Calculations on orthorhombic CaCdZn2S4 (Amm2) with r2SCAN+D3(BJ)-ATM (remark: without LO-TO splitting) yield an ω_max(Γ) of 328 cm^-1. With r2SCAN, we obtain for monoclinic Ag2CdSiS3Se (Cm) a lowest q = 0 optical phonon frequency ν_opt (minus sign if imaginary) of 34.26 cm^-1. With WC, we obtain for trigonal RbInAsH (P3m1) a formation energy of -0.3 eV atom⁻¹. Calculations on rhombohedral Ag3AuTeSe (R3) (biaxial ε∥ = +0.8%, (0001) plane) with M08-HX yield a computed E_gap of 3.7 eV. With PBEsol, we obtain for hexagonal SrAg5 (P6/mmm) a DOS within ~0.2 eV of EF of 0.394 states/eV per atom. Calculations on rhombohedral YZnNS (R-3m) with optB86b-vdW (remark: doubtful: it includes the strain energy of another functional's geometry) yield a formation energy of -1.0 eV atom⁻¹. Calculations on monoclinic VMn2 (C2/m) with optB86b-vdW+SOC (remark: doubtful) yield a DOS within ~0.2 eV of EF of 1.403 states/eV per atom, a max. atomic spin moment ms of 2.495 Bohr magnetons and a largest magnitude of the atomic orbital moment μL of 0.020 Bohr magnetons. With TM, we obtain for hexagonal InBi (P63mc) a volume per atom of 38 Å³ per atom. Measurements on InBi (P4/nmm) find a volume of 29.88 Å³/atom (diffraction). With r2SCAN, we obtain for orthorhombic Ca2Rh2Zn (Immm) a volume per atom of 20 Å³ per atom. With r2SCAN, we obtain for rhombohedral Li2PbGeCl6 (R3) a formation energy of -1.5 eV atom⁻¹. Calculations on trigonal InGa5P5Sb (P3m1) (biaxial ε∥ = +2.4%, (0001) plane) with PBEsol yield a volume per atom of 23 Å³ per atom. With LDA, we obtain for CrB-type MnB a net spin moment of 0.9 Bohr magnetons per atom. When it is measured, the saturation moment per atom is 0.77 μB (10 K, vibrating-sample magnetometry). Calculations on InGa3Al4Sb8 (R3m) with BLYP (remark: doubtful: it includes the strain energy of another functional's geometry) yield a formation energy of -0.3 eV atom⁻¹. With PBEsol, we obtain for rhombohedral ordered MgS0.25Se0.5Te0.25 (R3m) a lowest q = 0 optical phonon frequency ν_opt (minus sign if imaginary) of 31.80 cm^-1, an average electronic part of the relative permittivity of 4.925 and an orientationally averaged refractive index in the long-wavelength limit of 2.219. Calculations on monoclinic BeIn2SnAs2P2 (C2) (at a pressure of 1 GPa) with HSE06 yield a distance from As to its farthest first-shell neighbor of 2.292 Å and a (V − V0)/V0 of -1.413 %. With r2SCAN, we obtain for orthorhombic ordered In0.8Al0.2P0.2As0.8 (Imm2) a calculated density of 5.083 g/cm³, a ⟨dNN⟩ of 2.570 Å, an a of 4.218 Å, a unit cell dimension b of 4.230 Å, a cell length c of 29.92 Å and an average nearest-neighbor distance at the 4-coordinate Al site of 2.464 Å. Calculations on monoclinic RbKAuP (P21/m) with BEEF-vdW yield a directional harmonic mean hole mass ⟨1/mh*⟩⁻¹ of 1.579 m_e, a G_Hill of 7.84 GPa, an aggregate Young's modulus Y (VRH) of 20.75 GPa, a Poisson's ratio νH in the Hill approximation of 0.323 and a vL (polycrystal) of 2.548 km/s. Calculations on MgCdSi2As4 (I-4) (-1.2% uniaxial strain along [110]) with r2SCAN yield a lowest q = 0 optical phonon frequency ν_opt (minus sign if imaginary) of 64.50 cm^-1, an average electronic part of the relative permittivity of 9.917 and an orientationally averaged refractive index in the long-wavelength limit of 3.149. Calculations on AlIn2BNP3 (Cm) with r2SCAN yield a formation energy of -0.2 eV atom⁻¹. With PBEsol, we obtain for rhombohedral HfSi5C6 (R3) (biaxial ε∥ = -3%, (0001) plane) a computed Eg (direct) of 1.978 eV. With r2SCAN, we obtain for trigonal ordered K0.5Li0.5BeSb (P-3m1) a volume per atom of 22 Å³ per atom. Calculations on cubic TiNH (F-43m) (+3% [001]/[110] shear strain) with PET-OMat-S (machine-learned potential) yield a lowest q = 0 optical phonon frequency ν_opt (minus sign if imaginary) of 310.3 cm^-1. With PBEsol, we obtain for orthorhombic YZn2 (Imma) a computed E_gap of 0.0 eV. With BEEF-vdW, we obtain for monoclinic ordered InSb0.75P0.25 (Cm) a lowest q = 0 optical phonon frequency ν_opt (minus sign if imaginary) of 25.50 cm^-1. Calculations on tetragonal SrAl2Te4 (I422) (-2.25% biaxial strain parallel to (001), zero out-of-plane strain) with r2SCAN yield a strain-induced change in total energy of 6.477 meV/atom and a mean in-plane stress (negative in compression) of -1.444 GPa. With PET-OMAD-S (machine-learned potential), we obtain for tetragonal V2Sn (I4/mmm) (remark: without LO-TO splitting) an ω_max(Γ) of 273 cm^-1. With PBEsol, we obtain for monoclinic Mg3Nb2O8 (C2/m) a static dielectric constant ε0 of 9. With LDA, we obtain for tetragonal AgTl2AsTe2 (I-4m2) a DOS within ~0.2 eV of EF of 0.180 states/eV per atom. Calculations on trigonal W2V4C5Si (P3m1) with r2SCAN yield a DOS within ~0.4 eV of EF of 0.609 states/eV per atom. Calculations on trigonal IrPt2Al2 (P-3m1) (at a pressure of 5 GPa) with vdW-DF-cx yield a volume per atom of 15 Å³ per atom. With HISS, we obtain for tetragonal BaSe2S (P-421m) ([100] axis strained uniaxially by -2%) a computed Eg (direct) of 2.359 eV. With PBEsol+DMFT, we obtain for Zr3Ti3Al2Si (P-62m) a largest long-lived d-shell local moment in the paramagnetic state of 0.225 Bohr magnetons, a largest instantaneous d-electron local moment of 1.644 Bohr magnetons and an effective mass enhancement of 1.136.